Simulation summary

As measured, AgAlTe2 (I-42d) at ambient pressure has a band gap of 2.27 eV (300 K, room-temperature measurement quoted from Tell et al.).
Q: What does hybrid DFT (HSE06) give for tetragonal AgAlTe2 (silver aluminum ditelluride) in I-42d (4.5 GPa)?
A: The calculated band gap is 2.42 eV.

Q: What does hybrid DFT (HSE06) give for rhombohedral MnZnCr3AlSe8 in R3m?
A: The calculated band gap is 1.25 eV.

In experiments on FeSi (phase not stated), the band gap is 0.05 eV (100 to 170 K, transport gap from intrinsic conductivity, intrinsic conductivity Arrhenius fit).
Q: What does WC give for FeSi in P63/mmc (started as NiAs type)?
A: The calculated band gap is 0.00 eV.

Q: What does DFT (r2SCAN) give for NaZnSeH in R-3m?
A: The calculated band gap is 2.75 eV.

Q: What does r2SCAN+rVV10 give for trigonal ZrMo3Se2Te6 in P3m1?
A: The calculated band gap is 0.00 eV.

Q: What does HSE06+D3 give for trigonal Sn2PtS3Se3 in P3m1?
A: The calculated band gap is 1.00 eV.

Task: estimate the DSH+SOC result for Pb4SSe2Te in R3m (R3m order with 20% unlike pairs).
Answer: calculated band gap 0.16 eV

Q: What does DFT (LDA) give for C4Cl3CoO4Si in R3?
A: The calculated band gap is 3.96 eV.

Q: What does PBEsol+DMFT give for cubic NiGe (nickel monogermanide) in F-43m?
A: The calculated band gap is 0.00 eV.

Task: estimate the hybrid DFT (HSE06) result for CoSnF6 in R-3.
Answer: calculated band gap 3.99 eV

Measurements on V2O5 (orthorhombic alpha-V2O5, Pmmn) find an optical gap of 2.47 eV (powder, UV-Vis absorption).
Task: estimate the DFT-PBEsol result for orthorhombic V2O5 (divanadium pentoxide) in Pmma.
Answer: calculated band gap 0.00 eV

Measurements on unstrained Cu2HgGeS4 (high-temperature orthorhombic, Pmn21) find a band gap of 1.6 eV.
Task: estimate the hybrid DFT (HSE06) result for wurtzite-stannite Cu2HgGeS4 ((010) in-plane biaxial strain of +0.75%).
Answer: calculated band gap 1.25 eV

Task: estimate the hybrid DFT (HSE06) result for trigonal BaSnCu2P2 in P-3m1.
Answer: calculated band gap 0.00 eV

Task: estimate the r2SCAN+rVV10 result for trigonal W2Mo2SeTe7 in P3m1 (+2% [1-100] uniaxial strain, lateral dimensions fixed).
Answer: calculated band gap 0.32 eV

Q: What does hybrid DFT (HSE06) give for tetragonal Sr2ZrPt3Sb4 in P-4m2 ((001) in-plane biaxial strain of +1.2%)?
A: The calculated band gap is 0.00 eV.

Task: estimate the DFT-PBEsol result for V4Au in Fmmm.
Answer: calculated band gap 0.00 eV